orthorhombic SnSiO4 (space group Cmmm, No. 65), Si-site B, 1 out of 4 | MACE-MPA-0 (machine-learned potential) | ΔE_sub: 3.46 eV
hexagonal AlInO3 (10-10) (space group P63/mmc, No. 194), 11.4-Å-thick slab | HSE06@PBE | CBM depth below vacuum: 3.85 eV
m-Li2ZrO3 | GGA-PBEsol | computed energy gap: 3.86 eV; vs measured: smallest direct gap = 5.5 eV (powder, UV-vis diffuse reflectance)
trigonal Ge7C (space group P3m1, No. 156) | DFT-LDA | mean density of states in a window of roughly ±0.4 eV centred on EF: 0.117 states/eV per atom
Ga4AlBi5 (space group Imm2) | GGA-PBEsol | K0: 42 GPa
monoclinic HfZrO4 (001) (space group P21/c, No. 14), 8.0-Å-thick slab | GGA-PBEsol | surface formation energy: 1.54 J m⁻²
trigonal In2GaP2Sb (space group P3m1, No. 156) | GGA-PBE | K0: 51 GPa
VWGe2Si2 (space group P4/mmm) | PET-OMAD-S (machine-learned potential) | K0: 180 GPa
trigonal CrMn3Te4 (10-10) (space group P-3m1, No. 164), 7.1-Å-thick slab | GGA-PBEsol (remark: not the ground state) | work function: 4.54 eV
Bi2Sb2SeTe5, neutral Te vacancy defect (next to 2 Bi and 1 Sb) in a sheet, 20-atom cell, chemical potentials of the pure elements | WC (remark: doubtful: it includes the strain energy of another functional's geometry) | formation energy E_f: 1.18 eV
orthorhombic MgZn2O3 (space group Cmc21, No. 36), Zn-site Ga (site 2 of 2), 1 out of 8 | GGA-PBE | a: 3.305 Å | unit-cell parameter b: 17.06 Å | c-axis length: 5.282 Å | mean dopant-site bond length (CN = 4): 1.919 Å | relative change in volume per atom: 1.114 %
rhombohedral Ca3AsPO8 (space group R3m, No. 160) | GGA-PBE | maximum zone-centre phonon frequency ω_max of the modelled cell: 1015 cm^-1
fcc Al | PBE+D3(BJ) | mean atomic volume: 15.8 Å3/atom; vs measured: volume = 16.41 Å³/atom (diffraction)
tetragonal Si3CGe2 (space group I-4m2, No. 119) | revPBE | mean density of states in a window of roughly ±0.4 eV centred on EF: 0.115 states/eV per atom
rhombohedral InGa2Al2Sb5 (11-20) (space group R3m, No. 160), 4.5-Å-thick slab | DFT-LDA | CBM depth below vacuum: 4.01 eV
orthorhombic NbWB2 (space group Amm2, No. 38) | MACE-MPA-0 (machine-learned potential) | mean atomic volume: 11.0 Å3/atom
ZnSc2O4 (space group Fd-3m) | MACE-MPA-0+D3(BJ) (machine-learned potential) | νH: 0.314 | longitudinal sound speed in the polycrystalline material: 7.826 km/s | isotropic aggregate VS: 4.074 km/s | θD from elastic constants: 592.7 K
alpha-PbO, isolated sheet, 2-layer slab | rev-vdW-DF2 | average nearest-neighbor distance: 2.338 Å | thickness between the outermost atoms: 7.547 Å | average spacing between adjacent layers: 5.140 Å
rhombohedral AlIn2GaO6 (space group R3, No. 146) | GGA-PBE | electron effective mass m*: 0.22 m₀
VO2 (space group Pnma), (010) surface, 5.7 Å film | MACE-MPA-0 (machine-learned potential) | surface formation energy: 0.39 J m⁻²
orthorhombic CdZnGeO4 (space group Imma, No. 74) | r²SCAN (remark: doubtful: it includes the strain energy of another functional's geometry) | E_form: -1.63 eV/atom
cubic In3GaSb4 (space group P-43m, No. 215) | PET-OMAD-S (machine-learned potential) | GH: 21.32 GPa | E_Hill: 54.76 GPa | maximum zone-centre phonon frequency ω_max of the modelled cell: 190.8 cm^-1 | mixing energy relative to InSb and GaSb in the F-43m structure: 9.75 meV atom⁻¹ | νH: 0.284 | empirical Vickers hardness estimate: 3.219 GPa
beta-TaNO (space group P21/c, No. 14) | MACE-MPA-0 (machine-learned potential) | mean atomic volume: 10.9 Å3/atom; vs measured: volume = 10.66 Å³/atom (diffraction)
fcc Fe (space group Fm-3m) | PW91 (remark: not the ground state) | mean density of states in a window of roughly ±0.2 eV centred on EF: 1.482 states/eV per atom | mean carrier speed at the Fermi energy: 3.710 10⁵ m/s | DOS spin polarization near EF: 21.61 % | maximum site-projected spin moment: 1.129 μ_B; vs measured: ordered moment = 0.7 μB (γ, for Fe, neutron diffraction)
orthorhombic YNbO4 (010) (space group Imm2, No. 44), 13.2-Å-thick slab | r²SCAN | CBM depth below vacuum: 2.68 eV
hexagonal NiPt (space group P-6m2, No. 187) | r²SCAN | computed energy gap: 0.00 eV; vs measured: Pt0.5Ni0.5 (alloy, disordered fcc, Fm-3m): band gap = 0 eV (a metal, no gap)
Mg2CdO3 (space group P-3m1) | HSE | computed widest DOS gap near the Fermi level EF: 3.375 eV | computed E_LUMO − E_HOMO: 3.375 eV
orthorhombic Sr2Bi2O4BrCl (space group Amm2, No. 38) | GGA-PBE | calculated density: 5.945 g/cm3 | average nearest-neighbor distance: 2.510 Å | a: 5.705 Å | unit-cell parameter b: 5.829 Å | c-axis length: 12.98 Å | mean nearest-neighbour (NN) distance of bromine for a coordination number of 20: 3.768 Å
rutile (TiO2), (110)-oriented surface, 9.7-Å-thick slab | GGA-PBE | computed energy gap: 1.51 eV; vs measured: bulk TiO2 (rutile, P42/mnm): band gap = 3.1 eV (bulk)
rhombohedral CoNiSi4 (10-10) (space group R-3m, No. 166), 5.4-Å-thick slab | GGA-PBEsol | surface formation energy: 2.01 J m⁻²
Zn4Zr2SiGeN8 (space group P1) | r²SCAN | calculated density: 5.581 g/cm3 | average nearest-neighbor distance: 1.893 Å | a: 5.247 Å | unit-cell parameter b: 5.715 Å | c-axis length: 6.516 Å | mean nearest-neighbour (NN) distance of zirconium for a coordination number of 4: 2.076 Å
Ag4B3C (space group P-6m2) | r²SCAN | mean density of states in a window of roughly ±0.4 eV centred on EF: 0.230 states/eV per atom